Computed values

crystal & space group & case & theory & remark & result & measured \\
\hline
AuBiAsCl & R3m & - & PBE+D3(BJ) & without LO-TO splitting & highest zone-center phonon frequency 279 cm-1 & - \\
Sc₂SeTe₂ & R3̄m & - & rev-vdW-DF2 & - & formation energy -1.36 eV/atom & - \\
MgZnTe₂ & Cm & Cm-type order, 54% pairs of dissimilar atoms & LDA & - & formation energy -0.60 eV/atom & - \\
Ti3Mn12Sn & Cm & - & GGA-PBE & - & net magnetic moment 0.24 μB/atom & - \\
In₃AlP₂As₂ & Pmm2 & biaxially strained by -3% in the (001) plane & LDA & - & theoretical band gap 0.33 eV & - \\
K2PbClF6 & Fm-3m & - & PET-MAD-S 1.6 (machine-learned potential) & - & lowest optical phonon at the zone centre (negative if imaginary) -110.1 cm⁻¹ & - \\
VFe₃N & P4/mmm & biaxially strained by -1% in the (110) plane & GGA-PBEsol & doubtful & volume 10.1 Å³/atom & - \\
LiCdPtSn & F4̄3m & - & r²SCAN & - & density of states within about 0.2 eV of the Fermi level 0.262 states/eV per atom; mean Fermi velocity 10.10 10⁵ m/s; shear modulus (Hill average) 29.32 GPa; Young's modulus (Hill average) 79.91 GPa; elastic constant C11 111.3 GPa; elastic constant C12 90.01 GPa & - \\
rock-salt NaCl & Fm-3m & - & GGA-PBE & - & mean electronic relative permittivity 2.480; long-wavelength refractive index (mean over directions) 1.575; birefringence (extraordinary less ordinary index) 0.000 & electronic permittivity 2.25 (table mostly at 300 K), refractive index 1.53 (visible light) \\
Nb₂CN & R3̄m & biaxially strained by +0.75% in the (101̄0) plane & GGA-PBEsol & - & volume 10.9 Å³/atom & - \\
LaAgOS & P3m1 & - & GGA-PBEsol & - & lowest optical phonon at the zone centre (negative if imaginary) 33.42 cm⁻¹ & - \\
silicon & C2/m & - & modified Tersoff (force field) & - & lowest optical phonon at the zone centre (negative if imaginary) 76.87 cm⁻¹ & - \\
Ge₃Si₃N₈ & C2 & (010)-plane biaxial strain: +2.4%, cell clamped out of plane & GGA-PBE & - & mean distance to the nearest neighbour 1.798 Å; shortest distance from Ge to its first shell of neighbours 1.873 Å; longest distance from Ge to its first shell of neighbours 1.918 Å & - \\
iridium & - & - & PET-OMat-S (machine-learned potential) & - & shear modulus (Hill average) 214.3 GPa; Young's modulus (Hill average) 529.8 GPa; elastic constant C11 558.3 GPa; elastic constant C12 222.5 GPa; elastic constant C44 252.3 GPa; Poisson's ratio (Hill average) 0.236 & shear modulus 210 GPa (fcc, 293 K), Young's modulus 520 GPa (291 K), C11 580 GPa (single crystal, 300 K), C12 242 GPa (single crystal, 300 K), C44 268.82 GPa (single crystal, 298 K), Poisson's ratio 0.26 (fcc, 293 K) \\
infinite-layer CaCoO₂ & P4/mmm & uniaxial strain ε = -2% along [100] & GGA-PBE & - & lattice constant c 3.257 Å; density 4.666 g/cm³; mean distance to the nearest neighbour 2.030 Å; shortest distance from O to its first shell of neighbours 1.863 Å; longest distance from O to its first shell of neighbours 1.920 Å; mean transverse strain 0.708 % & - \\
In3PAs2 & Imm2 & - & r²SCAN & - & volume 27.5 Å³/atom & - \\